Calculated properties

- In2Ga3P2As3 [Imm2], -4.5% uniaxial strain along [001], other dimensions held: DFT-PBEsol direction-averaged hole mass mh (harmonic mean) 0.114 m₀, E_strain 16.50 meV atom⁻¹, longitudinal stress in uniaxial tension (+) or compression (−) -4.914 GPa
- PtAg2H2 [Immm], +1.5% uniaxial strain along [010], other dimensions held: DFT-PBEsol DOS within ~0.2 eV of EF 0.153 states/eV per atom, E_strain 0.732 meV atom⁻¹, longitudinal stress in uniaxial tension (+) or compression (−) 1.600 GPa
- Sn3Ge2Si [No. 8]: GFN1-xTB (tight binding) modulus of rigidity (Hill average) 21.24 GPa, aggregate Young's modulus Y (VRH) 57.57 GPa, Poisson's ratio from the Hill-averaged bulk and shear moduli 0.355, Vickers hardness HV from an empirical formula 3.208 GPa, aggregate compressional wave velocity VP 4.239 km/s, aggregate shear-wave velocity VS 2.010 km/s
- In6P5As [Pm], +3% biaxial strain in the (001) plane: hybrid DFT (HSE06) (remark: doubtful: the step to a band edge, which was taken from another method's bands, may not hold here) computed smallest direct gap 0.851 eV
- WMoSe4 [P-6m2]: HSEsol computed band gap 1.4 eV; vs measured: Mo0.5W0.5Se2 (monolayer, P63/mmc): optical gap = 1.65 eV (monolayer, 12 K, photoluminescence)
- HfZrBa2O6 [No. 123]: DFT-PBE compression modulus 154 GPa
- thallium lead iodide (TlPbI3) [No. 221]: DFT-PBE compression modulus 15 GPa
- cristobalite-type boron arsenate [No. 82], +3% biaxial strain in the (001) plane: PET-OMat-S (machine-learned potential) E_strain 4.571 meV atom⁻¹, direction-averaged in-plane stress σip (positive for tension) 2.027 GPa
- TiNb2Mo5 [Cm]: DFT (LDA) DOS within ~0.2 eV of EF 0.676 states/eV per atom
- HfTaNb2N4 [P3m1], P3m1 order with 10% unlike pairs: PET-OMat-S (machine-learned potential) ΔEf -1.2 eV per atom
- AlFe3In2O9 [No. 63]: PBE+U atomic volume 12 Å3/atom
- ZrPbN2 [No. 156]: PBE+D3(BJ) (remark: without LO-TO splitting) highest Γ-point phonon frequency 698 cm-1
- NiCuF3 [No. 167]: PBE+U unit-cell parameter a 5.392 Å, length of lattice vector c 13.91 Å
- BiAgOTe [No. 129], +1.12% shear strain between [100] and [001]: DFT-PBEsol E_strain 0.286 meV atom⁻¹, shear component of the stress tensor 0.399 GPa
- Ta5Ge3 [I4/mcm]: rSCAN DOS within ~0.4 eV of EF 0.362 states/eV per atom
- SnNbSe2Te2, ultrathin sheet, +2.4% biaxial strain in its plane: DFT (LDA) DOS within ~0.2 eV of EF 0.427 states/eV per atom